Calculated properties

- rutile MgF2 [P42/mnm], at 2.5 GPa: GW (G0W0 from PBEsol) theoretical band-gap energy 11.67 eV [expt.: MgF2 (P42/mnm) at ambient pressure: band gap = 12.2 eV]
- N₅Ru₈ [P4/mmm, tetragonal]: GGA-PBEsol theoretical band-gap energy 0.00 eV
- YSc2AlN4 [P2/m]: HSE theoretical lowest direct band-gap energy E_dir 1.304 eV
- KOSeV [Pmm2, orthorhombic]: HSE maximum local spin moment 1.982 μ_B
- Cd₂MgS₄Zn [P3m1, trigonal]: PW91 average electron effective mass 0.18 mₑ
- HfSi₄TiW₂ [Pmm2, orthorhombic]: SevenNet-0 (machine-learned potential) lowest q = 0 optical phonon frequency ν_opt (minus sign if imaginary) 28.18 cm-1
- MgO₃Sn₂ [P3m1, trigonal], in the unit cell of MgZn₂O₃: GGA-PBE average nearest-neighbour interatomic distance 1.978 angstrom, mean bond length between the Sn site and its 4 nearest neighbours 2.133 angstrom
- O₆SnSr₂Ti [Pmm2, orthorhombic]: PBE0+D3(BJ) theoretical band-gap energy 4.64 eV
- ordered Zr₀.₇₅Hf₀.₂₅O₂ [Amm2, orthorhombic], under biaxial strain of +1.5% in the (001) plane: MACE-MPA-0+D3(BJ) (machine-learned potential) volume per atom 11.7 Å3/atom
- GeS₄Sb₂, sheet: PW91 (remark: doubtful: the gap is so narrow that the bands may be crossed or inverted) theoretical lowest direct band-gap energy E_dir 0.402 eV
- ordered NbAs₀.₂₅P₀.₇₅ [C2, monoclinic], uniaxially strained by +1% along [010]: GGA-PBEsol longest Nb–neighbour distance in the first coordination sphere 2.577 angstrom, average lateral strain -0.258 %
- Ta4VC5 [I4/mmm], +3% uniaxial strain along [100]: GGA-PBE volume per atom 11.1 Å3/atom
- MgSSeSn [R3m, rhombohedral]: rSCAN (remark: doubtful: it includes the strain energy of another functional's geometry) E_form -0.91 eV per atom
- ordered Hf₀.₅Ti₀.₅O₂ [P4̄m2, tetragonal], in the unit cell of HfZrO₄: MACE-MPA-0 (machine-learned potential) lowest q = 0 optical phonon frequency ν_opt (minus sign if imaginary) -158.1 cm-1
- ordered PtGe₀.₂₅Si₀.₇₅ [Cmc2₁, orthorhombic], under biaxial strain of +0.5% in the (001) plane: PET-OMAD-S (machine-learned potential) volume per atom 15.3 Å3/atom
- Pd₂Si [I4/mmm, tetragonal]: PET-OMat-S (machine-learned potential) (remark: doubtful) lowest q = 0 optical phonon frequency ν_opt (minus sign if imaginary) 184.7 cm-1
- h-BN [P63/mmc]: HSE theoretical lowest direct band-gap energy E_dir 4.853 eV [expt.: BN (hexagonal (layered), P63/mmc): smallest direct gap = 6.42 eV (film, 300 K, photocurrent excitation spectroscopy)]
- AuInSn₃ [Cc, monoclinic], uniaxially strained by -0.5% along [001]: r²SCAN D(E) averaged from about 0.2 eV below to about 0.2 eV above EF 0.366 states/eV per atom, energy difference ΔE with respect to the unstrained lattice 0.112 meV/atom, uniaxial stress (tension positive) -0.244 GPa
- ISbW [P6̄m2, hexagonal]: MACE-MPA-0 (machine-learned potential) (remark: doubtful: it includes the strain energy of another functional's geometry) E_form 0.52 eV per atom
- C₃Ti₄ [R3m, rhombohedral], uniaxially strained by +2% along [0001]: MACE-MPA-0 (machine-learned potential) volume per atom 11.9 Å3/atom
- HfMoN₂ [P6̄m2, hexagonal], +1.6% biaxial strain in (101̄0), no Poisson relaxation: GGA-PBEsol D(E) averaged from about 0.2 eV below to about 0.2 eV above EF 0.274 states/eV per atom, average band velocity magnitude at EF 2.348 10⁵ m/s, energy difference ΔE with respect to the unstrained lattice 12.49 meV/atom, average in-plane stress (σxx + σyy)/2 (tensile > 0) 11.47 GPa
- ordered InP₀.₂Sb₀.₈ [R3m, rhombohedral]: PW91 theoretical band-gap energy 0.00 eV
- LuSc3Ga2Al2O12 [R3], +2.4% uniaxial strain along [0001]: GGA-PBE energy difference ΔE with respect to the unstrained lattice 3.635 meV/atom, uniaxial stress (tension positive) 4.574 GPa
- Ge4C [I-4m2]: PET-OMat-S (machine-learned potential) lowest q = 0 optical phonon frequency ν_opt (minus sign if imaginary) 58.69 cm-1